DFT results

crystal; symmetry; case; experiment; theory; remark; result
HfRe; Fd3̄m, cubic; -; -; r2SCAN, from the optical spectrum; -; plasma energy of the free electrons 6.95 eV
CaIn2Te; P4/mmm; -; -; r2SCAN+rVV10; -; net magnetic moment 0.00 μB per atom
Cs₂NbBr₆; Fm3̄m, cubic; -; -; r2SCAN+rVV10; -; "field gradient Vzz at Br 16.47 10²¹ V/m²; asymmetry η of the gradient at Br 0.36; quadrupole resonance frequency of ⁷⁹Br 62.8 MHz; quadrupole coupling of ⁷⁹Br 123.0 MHz"
Ac₂Cu; P3̄m1, trigonal; -; -; DFT (PBE); -; "density 7.97 g/cm³; energy above competing phases 32 meV/atom; cohesive energy 3.70 eV/atom; states at Fermi level 1.20 per eV per atom"
RbLu₂F₇; Cmmm, orthorhombic; -; -; r2SCAN with spin-orbit coupling; -; band gap with spin-orbit coupling in r2SCAN 6.13 eV
(H3O)Ge2HBr2; R3m; -; -; hybrid DFT (HSE06); -; calculated least direct gap 1.09 eV
Mo₄ReC₅; P6̄m2, hexagonal; -; -; DFT (r2SCAN); -; net magnetic moment 0.00 μB per atom
Tl₂BaF₄; I4/mmm, tetragonal; -; -; DFT (r2SCAN); -; "density 6.81 g/cm³; energy above competing phases 10 meV/atom; cohesive energy 4.25 eV/atom"
Hf2ZrZnN; Cmcm; -; -; r2SCAN+rVV10; -; "density 10.69 g/cm³; energy above competing phases 4 meV/atom; cohesive energy 6.19 eV/atom; states at Fermi level 0.68 per eV per atom"
Li2O; Fm-3m; -; band gap = 8.0 eV; hybrid DFT (HSE06); -; calculated band gap 6.66 eV
K₂NiH₆; Fm3̄m, cubic; -; -; DFT (r2SCAN); -; electronic permittivity by r2SCAN 2.70
Ca₂Ag₂Sn₂Te₅; P3m1, trigonal; -; -; r2SCAN, of the electrons alone; -; "refractive index 3.720; birefringence 0.695"
α-iron disilicide; -; -; -; DFT (r2SCAN); the magnetic order is undecided; "largest atomic moment 0.18 μB; magnetisation 0.05 T; size of the spin polarisation at Fermi level 73 %; lead of parallel spins over the best other order 0.0 meV per magnetic atom"
ThBC₂P; C2, monoclinic; -; -; DFT (r2SCAN); -; "density 6.25 g/cm³; cohesive energy 6.75 eV/atom; states at Fermi level 0.019 per eV per atom"
Ba₃Sc₂O₅S; P4/mmm, tetragonal; -; -; r2SCAN, of the electrons alone, at long wavelengths; -; "refractive index 2.110; birefringence 0.017"
antiperovskite SrPt₃P; -; -; -; DFT (PBEsol); -; resistivity at 300 K 74.7 μΩ cm
BaAg₂S₂; P3̄m1, trigonal; gap: HSE06, wavelength: 589, thickness: 500; -; r2SCAN with independent particles and HSE06's gap, at long wavelengths; -; "long-wave refractive index by independent particles 2.47; long-wave birefringence by independent particles 0.006"
CuC₄N₃; Cc, monoclinic; -; -; r2SCAN, of the electrons alone, at long wavelengths; -; "refractive index 1.724; birefringence 0.491"
bismuth bromide; R3̄c, rhombohedral; -; BiBr3 (C2/m): volume = 36.37 Å³/atom (diffraction); HSE06+D3; -; volume 32.4 Å³ per atom
Li₂BaPt; Pmmn, orthorhombic; -; -; DFT (r2SCAN); -; "density 6.17 g/cm³; energy above competing phases 17 meV/atom; cohesive energy 3.20 eV/atom; states at Fermi level 0.27 per eV per atom"
YAlSi; P6̄m2, hexagonal; -; -; PBEsol, Reuss's bound at 300 K; -; Reuss bulk modulus at 300 K by PBEsol 82 GPa
CdGa₂Ge₂Te₂Br₂; P3̄m1, trigonal; -; -; r2SCAN+D4; -; calculated band gap 0.84 eV
Ti₂SnO₅; Pmmn, orthorhombic; -; -; DFT (r2SCAN); -; formation energy -2.72 eV per atom
LiLuPb; P6₃mc, hexagonal; -; -; DFT (r2SCAN); -; "density 9.57 g/cm³; cohesive energy 3.47 eV/atom; states at Fermi level 0.183 per eV per atom"